DFT results

[r²SCAN] tetragonal tungsten oxytetrachloride (space group I4): c = 3.922 angstrom; vs observed: a = 8.48, c = 3.995 Å (crystal structure determination)
[GGA-PBEsol] B4C (space group Cm): c = 5.028 angstrom, unit cell parameter beta = 118.73 degrees
[GGA-PBE] La2O2Te (space group I4/mmm): c = 13.208 angstrom; vs observed: a = 4.119, c = 13.085 Å (powder X-ray diffraction)
[r²SCAN] tetragonal YLF: c = 10.735 angstrom; vs observed: a = 5.164, c = 10.741 Å (diffraction)